Simulation summary

In the lab, La2O3 (P-3m1) shows a bulk modulus of 113 GPa (powder, high-pressure equation of state).
Task: estimate the r2SCAN result for La2O3 (space group P-4m2).
Answer: incompressibility 96 GPa

Task: estimate the LDA result for Cu2Cr2PAs (space group P4mm) ([110], [001] shear strain component = +5.4%).
Answer: electronic density of states near the Fermi level (within about 0.2 eV) 0.485 states/eV per atom, spin polarization near the Fermi level 1.86 % and maximum site-projected spin moment 2.821 Bohr magnetons

In the lab, Tl3AsSe3 (R3m) shows a band gap of 1.3 eV.
Task: estimate the MS2 result for Tl3AsSe3 (space group R3m).
Answer: computed energy band gap 0.63 eV

In the lab, CaZn2Sb2 (P-3m1) at ambient pressure shows a volume of 25.50 Å³/atom (diffraction).
Task: estimate the PET-OMAD-S (machine-learned potential) result for CaZn2Sb2 (space group P-3m1) (at 2 GPa).
Answer: volume 23.8 Å³ per atom

Task: estimate the PBE result for TaSbO5 (space group I4mm).
Answer: frequency of the lowest Γ-point optical mode (negative values denote imaginary frequencies) -153.4 cm^-1

Q: What does revPBE give for a nanosheet of GeSb2S4 (remark: doubtful)?
A: The VBM depth below vacuum is 6.15 eV.

Q: What does PBEsol give for TaPV2O10 (space group P4)?
A: The volume is 11.8 Å³ per atom.

Experiment gives Zn3P2 (P42/nmc) a volume of 18.59 Å³/atom (diffraction).
Q: What does PET-OMAD-S (machine-learned potential) give for Zn3P2 (space group Ia-3)?
A: The volume is 17.9 Å³ per atom.

Task: estimate the revPBE result for Pt10Tl2AsP (space group Pmmm) (-1.6% uniaxial strain along [100]).
Answer: electronic density of states near the Fermi level (within about 0.4 eV) 0.245 states/eV per atom

As measured, HgS (cinnabar, P3121) has a longitudinal speed of sound of 2.4 km/s and a transverse speed of sound of 1.27 km/s.
Q: What does PET-OMat-S (machine-learned potential) give for beta-HgS (space group F-43m)?
A: The Voigt–Reuss–Hill shear modulus is 17.30 GPa, the Hill-averaged Young's modulus is 46.21 GPa, the total energy with respect to the P63mc structure (form 1) is -0.16 meV per atom, the VRH Poisson's ratio is 0.336, the vL (polycrystal) is 3.127 km/s and the vt (polycrystal) is 1.554 km/s.

Task: estimate the optB86b-vdW result for HfVTi2O8 (space group Cmm2) (-1% biaxial strain parallel to (100)) (remark: doubtful: the average over energy may be far from the value at the Fermi level itself, and can even change the other way).
Answer: electronic density of states near the Fermi level (within about 0.4 eV) 0.282 states/eV per atom

Task: estimate the PBE+U result for LiAg2CrO3 (space group P42/mnm).
Answer: maximum site-projected spin moment 2.920 Bohr magnetons